DFT results

crystal & symmetry & method & volume [Å³ per atom] & measured \\
\hline
GaSc3N4 & P-43m, No. 215 & PBEsol & 14 & - \\
NbSb2 & C2/m, No. 12 & r2SCAN & 23 & volume = 22.35 Å³/atom (diffraction) \\